First-principles data

Within G0W0@HSE06, La10 O1 Se14 (I4_1/acd) (geometry optimized at the r²SCAN+rVV10 level) is found to have a calculated smallest direct band-gap energy Eg,dir of 2.79 eV.
AlB2-type MgB2 (P6/mmm) was studied in MS2 (remark: without LO-TO splitting), where its ω_max(Γ) equals 733 1/cm.
Within rVV10, skutterudite LaRu4Sb12 is found to have a cell volume per atom of 25.2 Å³/atom.
Within vdW-DF3-opt2, Th2S3 (Pnma) is found to have an enthalpy of formation of -2.09 eV per atom. When it is measured, the formation enthalpy is -258.6 kcal/mol, or -2.243 eV/atom (298 K, solution calorimetry).
frankdicksonite (barium fluoride) was studied in HSE06, where its lattice constant a equals 6.208 Å. In experiments on it, a = 6.2 Å (cubic, 300 K).
orthorhombic potassium cyanide (Pmmn) was studied in rev-vdW-DF2, Reuss's bound, as under hydrostatic pressure, where its B0 equals 17 GPa. When KCN (NaCl type, Fm-3m) is measured, the bulk modulus is 14.3 GPa.
cobalt triphosphide skutterudite was studied in RPBE, where its enthalpy of formation equals -0.46 eV per atom. In experiments on CoP3 (Im-3), the formation enthalpy is -204.7 kJ/mol (298 K, relative to white phosphorus).
intermetallic CoGa3 (P4_2/mnm) was studied in PBE0, where its spin contribution to the Co magnetic moment equals 0.00 μ_B.
Within PBE0, 2H-molybdenum diselenide (remark: of the electrons alone, at long wavelengths) is found to have an index of refraction of 3.24 and an optical birefringence of 1.66. When MoSe2 (P63/mmc) is measured, the refractive index is 4.22 and the size of the birefringence is 1.44 (layered, uniaxial, at 1550 nm, optically negative, spectroscopic ellipsometry).
Within r2SCAN with independent particles and r2SCAN's gap, BIBO (bismuth triborate) (single point on the r2SCAN geometry) is found to have a high-frequency relative permittivity of 3.45. In the lab, it shows an electronic permittivity of 3.3 (monoclinic, single crystal, along c, 300 K, polarized IR reflectivity).
Within MS2, CsTmCdTe3 (cesium thulium cadmium telluride) (Cmcm) is found to have a lattice constant a of 4.455 Å, a lattice parameter b of 17.143 Å and a unit cell dimension c of 11.639 Å. When it is measured, a = 4.457, b = 16.824, c = 11.696 Å (293 K, diffraction, on the paper's own axes).
Heusler Co2TiAl (single point on the r2SCAN geometry) was studied in RPA, where its atomisation energy per atom equals 4.54 eV per atom.